Computed values

## cubic perovskite strontium titanate, -1% axial strain in the [001] direction
vdW-DF results
effective mass of electrons: 0.61 m₀
measured: SrTiO3 (Pm-3m): electron mass = 1.5 mₑ (a cyclotron mass, at a low temperature, by quantum oscillations, on electron-doped single crystals)

## TaMo3S8 (tantalum molybdenum sulfide) [P-6m2, #187], biaxially strained by -1.5% in the (0001) plane
r2SCAN+D3(BJ) results
mean atomic volume: 18 Å^3/atom